Computed values

SrGaSiH (No. 156) by LAK → volume 19.4 Å³/atom; vs expt.: volume 19.00 Å³/atom (diffraction)